Simulation summary

* SrAgLiGe2 [I-4m2], lattice parameters set to SrAgCuGe2 values: DFT-HSE06 lowest optical phonon at the zone centre (negative if imaginary) 80.92 cm⁻¹
* CaZnGe [P4/nmm]: DFT-r2SCAN (remark: doubtful) Drude plasma energy (mean over directions) 2.238 eV, Drude plasma energy (in the basal plane) 2.705 eV, Drude plasma energy (along c) 0.625 eV, resistivity times mean free path, ρλ (along c) 238.1 10⁻¹⁶ Ω m²
* Ca2CuO2Br [R-3m]: DFT-PBEsol long-wavelength refractive index (mean over directions) 2.043, birefringence (extraordinary less ordinary index) -0.082
* CsInBr3 [Imm2]: DFT-r2SCAN computed smallest direct gap 3.112 eV
* In6AsP2Sb3 [C2/m]: HISS computed band gap 0.00 eV
* ordered Cd2PbSe2.5Te0.5 [P3m1], external pressure of 0.5 GPa: GW (G0W0@r²SCAN) computed band gap 1.13 eV
* In4Al2PSb5 [P3m1], +3% biaxial strain in the (0001) plane: DFT-r2SCAN energy relative to the unstrained cell 17.80 meV/atom, mean in-plane stress, positive in tension 2.862 GPa
* Cs2CoClF5 [I4mm]: DFT-HSE06 (remark: doubtful) volume 22.6 Å³ per atom
* MgSn3Se4 [Cmmm]: DFT-r2SCAN lowest optical phonon at the zone centre (negative if imaginary) 15.06 cm⁻¹
* SrCdIn [C2/m]: DFT-PBEsol longitudinal speed of sound in a polycrystal 3.465 km/s, transverse speed of sound in a polycrystal 2.023 km/s, elastic Debye temperature 219.6 K
* WCoPt [Imm2], -1% uniaxial strain along [010]: DFT-PBEsol lowest optical phonon at the zone centre (negative if imaginary) 124.9 cm⁻¹
* AgGaSe2 (silver gallium diselenide) [P-4m2], uniaxial strain ∥ [110]: +1.6%: DFT-r2SCAN (remark: without LO-TO splitting) highest zone-center phonon 266 cm⁻¹; vs measured: unstrained AgGaSe2 (I-42d): highest zone-centre phonon = 252.1 cm⁻¹ (polarised infrared spectroscopy)
* SnGeSi [C2/m], (100) plane strained biaxially by -0.8%: rev-vdW-DF2 density of states within about 0.2 eV of the Fermi level 0.030 states/eV per atom
* YCo2P2 [I4/mmm], -1.6% biaxial strain in the (100) plane: OFR2 magnetic moment 0.27 μB per atom
* LuInP2O8 [I-4m2]: HLE16 mean electronic relative permittivity 2.943, long-wavelength refractive index (mean over directions) 1.715, birefringence (extraordinary less ordinary index) 0.097
* RbMgScCl6 [P312]: r²SCAN+rVV10 (remark: doubtful) hole mass (harmonic mean over directions) 3.032 m_e
* Ba4As2HBr [R-3m], (0001) plane strained biaxially by +1.5%: DFT-PBEsol lowest optical phonon at the zone centre (negative if imaginary) 38.86 cm⁻¹
* Cs2KMoBr3F3 [Fmm2]: BEEF-vdW (remark: doubtful: the cell and its end members may not have kept one structure) energy of mixing from Cs2KMoBr6 and Cs2KMoF6 in the Fm-3m structure 52.41 meV/atom
* HfNbMo6 [P4/mmm]: DFT-PBEsol (remark: without LO-TO splitting) highest zone-center phonon 261 cm⁻¹
* Li2YRhO4 [P2/m]: DFT-PBEsol density 5.402 g/cm³, mean distance to the nearest neighbour 2.068 Å, lattice constant a 5.099 Å, lattice constant b 3.220 Å, lattice constant c 5.301 Å, β of the conventional cell 107.7 °
* ordered Sn0.25Si0.75 [P-4m2], external pressure of 1 GPa: PET-MAD-S 1.6 (machine-learned potential) lowest optical phonon at the zone centre (negative if imaginary) 109.3 cm⁻¹
* BeMgSe2 [P-4m2]: DFT (LDA) volume 20.7 Å³ per atom
* cadmoselite (cadmium selenide), (11-20) plane strained biaxially by -1.5%: PET-OMat-S (machine-learned potential) volume 29.5 Å³ per atom; vs measured: unstrained CdSe (P63mc): volume = 28.05 Å³/atom (diffraction)
* ZrNi2Cu3 [P6/mmm]: DFT-r2SCAN lowest optical phonon at the zone centre (negative if imaginary) 55.19 cm⁻¹
* ZrCoBi [F-43m]: DFT-r2SCAN lowest optical phonon at the zone centre (negative if imaginary) 176.7 cm⁻¹, mean lattice thermal conductivity at 300 K 17.72 W/(m K), mean lattice thermal conductivity at 300 K with a single isotope of each element 18.11 W/(m K); vs measured: thermal conductivity = 8.9 W/(m K) (polycrystal, 295 K, less the electrons' part, laser flash)
* Sb4Se3 [R-3m]: DFT (LDA) (remark: without LO-TO splitting) highest zone-center phonon 190 cm⁻¹
* TaW3Mo4 [Pmmm], (100) plane strained biaxially by +1.5%: DFT-HSE06 (remark: doubtful) energy relative to the unstrained cell 12.94 meV/atom
* Ta2WRu [Fm-3m]: DFT-HSE06 (remark: without LO-TO splitting) highest zone-center phonon 222 cm⁻¹
* 2H beta-gallium(II) selenide, (10-10) plane strained biaxially by -1%: rVV10 computed band gap 0.36 eV; vs measured: unstrained GaSe (P63/mmc): band gap = 2.0 eV
* KNa2InCl6 [R-3]: DFT-PBEsol computed smallest direct gap 3.834 eV
* MgCdZnO3 [P-3m1]: SevenNet-l3i5 (machine-learned potential) lowest optical phonon at the zone centre (negative if imaginary) 53.26 cm⁻¹
* Cs2PdH4 [P42/mnm]: DFT-HSE06 computed band gap 4.19 eV